Within PBEsol, La2SbO2 (I4/mmm) is found to have a volume per atom of 22.2 Å^3/atom. Within PET-OMat-S (machine-learned potential), iron diantimonide (Pnnm) is found to have a volume per atom of 20.4 Å^3/atom. As measured, it has a volume of 20.32 Å³/atom (diffraction). MoTiSiGe (P3m1) (m/n superlattice, m = 3, n = 3) was studied in r²SCAN, where its density of states N(E) averaged over approximately EF ± 0.4 eV equals 0.544 states/eV per atom. Within r2SCAN+D3(BJ), a sheet of WSTe (two layers, parallel, S over W) is found to have a bilayer binding energy of 0.455 J/m². PdPtTe2Se2 (P2/m) (m/n superlattice, m = 1, n = 1) was studied in PBE+D3(BJ), where its mean Te–neighbor distance (3 nearest neighbors) equals 2.681 Å and its mean Se–neighbor distance (3 nearest neighbors) equals 2.560 Å. TiGe (F-43m) was studied in PBE, where its volume per atom equals 25.0 Å^3/atom. Within MACE-MPA-0 (machine-learned potential), BiSbSe3 (Cc) is found to have a volume per atom of 31.2 Å^3/atom. Ni2PdCoGe2Si2 (Pm) (m/n superlattice, m = 1, n = 1) was studied in PET-OMat-S (machine-learned potential), where its B0 equals 151 GPa.